| formula | space group | case | theory | result | expt. |
|---|---|---|---|---|---|
| hexagonal Cu7Pd6 | P63/mmc | (0001) face | the study of adsorption in HSE06+D4 (starting from r2SCAN's structures) | ΔE_ads(CO) at the HSE06-D4 level -1.69 eV | - |
| CrLiO6Si2 pyroxene | C2/c | (110) face | r2SCAN+U | surface formation energy 1.15 J m-2 | - |
| tetragonal InLiO2 | I41/amd | (001) face | r2SCAN+rVV10 | surface formation energy 1.13 J m-2 | - |
| orthorhombic CoPd2 | Immm | - | DFT (r2SCAN) | elongation of the Wulff shape 1.01; particle flatness (Wulff model) 1.07; weighted surface energy of the Wulff shape 1.62 J m-2; E_form (5 nm NP) 0.190 eV/atom; particle sphericity from the Wulff construction 0.92 | - |
| tetragonal CrNb8Rh23 | P4/mmm | - | DFT (r2SCAN) | ρ 11.34 g/cm3; energy relative to competing phases 11 meV atom⁻¹; cohesive energy (E_coh) 6.18 eV/atom; DOS at the Fermi level 0.50 per eV per atom | - |
| rhombohedral BrNi2Te4 | R-3m | - | r2SCAN+rVV10 | sliding barrier ΔE_slide 6.18 meV/Å^2; interlayer sliding barrier (at the harder gap if there are two) 6.18 meV/Å^2 | - |
| Ca2Bi2Te5 | P-3m1 | neutral Te vacancy, Te-rich | r2SCAN+rVV10 | defect formation enthalpy ΔH_f 2.17 eV | - |
| calcite-type CMgO3 | - | - | r2SCAN+rVV10 | ρ 3.05 g/cm3; energy relative to competing phases -178 meV atom⁻¹; cohesive energy (E_coh) 5.87 eV/atom | density 3.04 g/cm³ (magnesite, synthetic), cohesive energy 2707.7 kJ/mol (enthalpy of atomisation at 298 K) |
| 6R-CaSi2 | - | - | DFT (r2SCAN) | shear modulus G 44 GPa; E-modulus 107 GPa | - |
| rhombohedral Ag2Cr3S8Ta | R-3m | - | DFT (r2SCAN) | ρ 4.97 g/cm3; energy relative to competing phases 3 meV atom⁻¹; cohesive energy (E_coh) 4.30 eV/atom | - |
| ZrSbSe | Pnma | - | DFT (r2SCAN) | mean atomic volume 22.5 Å^3/atom | - |
| rhombohedral Al2C3Zr5 | R-3m | - | DFT (r2SCAN) | shear modulus G 107 GPa; E-modulus 256 GPa | - |
| orthorhombic LiNb2O5 | Cmcm | - | DFT (r2SCAN) | incompressibility 133 GPa | - |
| tetragonal Ga6Y | P4/nbm | - | r2SCAN+rVV10 | heat of formation -0.36 eV/atom | - |
| TeSeO4 | Ima2 | As on Se's site | r2SCAN, against HSE06's band edges | distance of the deepest charge transition level from the closer band edge 0.99 eV; acceptor transition level of the dopant relative to the valence-band maximum 0.99 eV | - |
| triclinic CuO48P16Sn3Zn4 | P1 | - | hybrid DFT (HSE06) | calculated smallest valence-to-conduction band separation at the same k-point 2.39 eV | - |
| orthorhombic Ca2Ga3 | Fdd2 | (111) face | DFT (r2SCAN) | surface formation energy 0.86 J m-2 | - |
| trigonal InLaO6Te | P-31c | - | DFT (r2SCAN) | heat of formation -2.15 eV/atom | - |
| rhombohedral Al2Ca3O6 | R-3 | - | DFT (r2SCAN) | mean atomic volume 13.7 Å^3/atom | Al2Ca3O6 (Pm-3m): volume 13.43 Å³/atom (diffraction) |
| Y2Ni4Ga3 | R-3m | - | DFT (r2SCAN) | magnetization M 0.00 Bohr magnetons per atom | - |
| trigonal Al2MgS4 | P-3m1 | - | r2SCAN+rVV10 | magnetization M 0.00 Bohr magnetons per atom | - |
| orthorhombic In3MgPd2 | Cmcm | - | DFT (r2SCAN) | mean atomic volume 20.8 Å^3/atom | - |
| hexagonal GaNZr2 | P63/mmc | dilute-limit Br incorporation | DFT (r2SCAN) | enthalpy of solution of Br substituting for N 2.66 eV; heat of solution of bromine on the nitrogen sublattice at the solubility limit 4.62 eV; volume change per Br atom substituting for N 16.7 Å³ | - |
| orthorhombic SSc2Si | Cmcm | - | hybrid DFT (HSE06) | heat of formation -1.45 eV/atom | - |